Crystal & Space group & System & Method & Remark & Result & expt. \\
\hline
AlB2-type zirconium diboride & - & - & MACE-MPA-0 (machine-learned potential) & - & volume 10.4 Å³/atom & volume 10.18 Å³/atom (diffraction) \\
ordered Ga$_{0.8}$Al$_{0.2}$As (1 0 0) surface & I$\bar{4}$ & 4.5 Å film & GGA-PBEsol & - & mean distance to the nearest neighbour 2.490 Å; distance between the film's outermost nuclei 3.914 Å; shortest distance between two atoms 2.431 Å & - \\
Na$_{3}$YCl$_{6}$ (sodium yttrium chloride) & R$\bar{3}$ & (11$\bar{2}$0)-oriented surface, 10.5 Å film & GGA-PBEsol & - & surface energy 0.29 J/m2 & - \\
CsRbH2 & P4/mmm & - & GGA-PBE & - & volume 29.4 Å³/atom & - \\
α-rhodium sesquioxide (0001) surface & - & 18.7 Å film & r2SCAN+D3(BJ) & - & electron affinity 4.36 eV & - \\
Ca$_{6}$BiSiN$_{2}$ & Fm$\bar{3}$m & neutral point defect $\mathrm{Bi_{Si}}$, 40-atom cell, from the pure elements & LDA & - & formation energy -2.54 eV & - \\
CoNiSi$_{2}$ (0 1 0) surface & Pmn2$_{1}$ & 10.3 Å film & GGA-PBEsol & - & work function 4.98 eV & - \\
Ba2Ca2Hf3TiO12 & P-4 & - & MACE-MPA-0 (machine-learned potential) & - & highest zone-centre vibration of the computed cell 800.2 cm⁻¹; energy of mixing from BaCaTi2O6 and BaCaHf2O6 in the I-42m structure 6.860 meV/atom & - \\
body-centered cubic niobium metal & - & point defect $\mathrm{Ta_{Nb}}$, 1 in 32 & GGA-PBE & - & lattice constant a 3.308 Å; mean distance from the doped site to its 8 nearest neighbours 2.875 Å; change in volume per atom 0.038 % & - \\
GaAl2N3 & P63mc & neutral N vacancy (next to 1 Al and 3 Ga), 48-atom cell, from the pure elements & PET-OMat-S (machine-learned potential) & - & formation energy 3.07 eV & - \\
MgSnSiO$_{5}$ & Amm2 & - & rigid-ion Morse (force field) & - & highest zone-centre vibration of the computed cell 927.0 cm⁻¹ & - \\
Ga$_{6}$P$_{3}$Sb$_{2}$As & C2 & - & revPBE & doubtful: it includes the strain energy of another functional's geometry & energy of mixing from Ga2PSb and Ga2PAs in the P-4m2 structure 4.071 meV/atom & - \\
Ge5SiAsP5 & - & neutral As-on-P antisite (site 3 of 5) in a sheet, 36-atom cell & GGA-PBEsol & - & theoretical widest gap near the Fermi level 1.530 eV; theoretical gap between filled and empty levels 1.530 eV & - \\
ordered GaP$_{0.25}$As$_{0.5}$Sb$_{0.25}$ & Pmm2 & - & MACE-MPA-0 (machine-learned potential) & - & shear modulus (Hill average) 32.57 GPa; Young's modulus (Hill average) 82.99 GPa; highest zone-centre vibration of the computed cell 330.2 cm⁻¹; Poisson's ratio (Hill average) 0.274; Vickers hardness (empirical estimate) 4.918 GPa; longitudinal speed of sound in a polycrystal 4.587 km/s & - \\
NbSiC$_{2}$ (11$\bar{2}$0) surface & P6$_{3}$mc & 8.0 Å film & GGA-PBEsol & - & density of states within about 0.2 eV of the Fermi level 0.403 states/eV per atom & - \\
tetragonal LaC2 & I4/mmm & - & GGA-PBE & - & density of states within about 0.2 eV of the Fermi level 0.347 states/eV per atom; mean Fermi velocity 7.050 10⁵ m/s & - \\
ordered AlP$_{0.2}$As$_{0.4}$Sb$_{0.4}$ & Cm & point defect $\mathrm{Te_{Sb}}$ (site 1 of 2), 1 in 6 & GGA-PBE & - & theoretical widest gap near the Fermi level 1.123 eV; theoretical gap between filled and empty levels 0.000 eV & - \\
K$_{3}$B$_{2}$Ta$_{2}$NbO$_{12}$ & Amm2 & neutral point defect $\mathrm{B_{i}}$, 40-atom cell, from the pure elements & SCAN & doubtful: it includes the strain energy of another functional's geometry & formation energy 3.16 eV & - \\
YSc$_{2}$N$_{3}$ (0 0 1) surface & Cmcm & 7.0 Å film & r²SCAN & - & electron affinity 2.64 eV & - \\
LaAlGe (lanthanum aluminum germanide) & I4$_{1}$md & neutral point defect $\mathrm{V_{Ge}}$, 30-atom cell & r²SCAN & - & density of states within about 0.4 eV of the Fermi level 0.355 states/eV per atom & - \\
ordered Zn$_{0.25}$Cd$_{0.75}$Ge$_{0.5}$Si$_{0.5}$O$_{3}$ & P1 & - & r²SCAN & - & electron effective mass 0.26 m_e & - \\
HfZrCN & R3m & - & GGA-PBEsol & - & volume 12.1 Å³/atom & - \\
InAl$_{2}$PAs$_{2}$ & Imm2 & - & GGA-PBE & - & lattice constant a 4.089 Å; lattice constant b 4.108 Å; lattice constant c 17.42 Å; density 3.967 g/cm³; mean distance to the nearest neighbour 2.476 Å; shortest distance between two atoms 2.418 Å & - \\
Co$_{5}$Pd & Cm & neutral point defect $\mathrm{V_{Co}}$ (site 4 of 5), 36-atom cell & GGA-PBEsol & - & mean outward shift of the defect site's first shell of neighbours -0.009 Å; largest shift of a host atom 0.087 Å & - \\